Computed values

Calculations on tetragonal Ni2AlSi in P4/mmm with r²SCAN yield a V/N of 11.3 Å3/atom. Calculations on trigonal Rb2TlLu2F9 in P-3m1 with HSE yield a V/N of 17.7 Å3/atom. Calculations on monoclinic Rb4Si2Se3S3 in Cm with r²SCAN+rVV10 yield a V/N of 30.9 Å3/atom. With r²SCAN, we obtain for Zr4Co2Cd2In3 in P2/m a V/N of 20.2 Å3/atom. Calculations on Na3Nb5O10 in Amm2 with r²SCAN yield a V/N of 12.4 Å3/atom. Calculations on rhombohedral FeAlBr6 in R3 with r²SCAN+rVV10 yield a V/N of 27.0 Å3/atom. Calculations on NaBC2O6 in C2 with HSE yield a V/N of 12.4 Å3/atom. Calculations on FeB in I41/amd with GGA-PBE yield a V/N of 8.0 Å3/atom. When FeB (Pnma) is measured, the volume is 8.23 Å³/atom (300 K, diffraction). With r²SCAN, we obtain for orthorhombic KTeF7 in Cmcm a V/N of 22.2 Å3/atom. Calculations on tetragonal GdAgF4 in I41/amd with r²SCAN yield a V/N of 14.6 Å3/atom. With GGA-PBE, we obtain for monoclinic CsSbS2 in C2/c a V/N of 38.6 Å3/atom. As measured, CsSbS2 (P21/c) has a volume of 32.64 Å³/atom (diffraction). Calculations on monoclinic PbMnSi2O6 in C2/c with r²SCAN+U yield a V/N of 12.4 Å3/atom.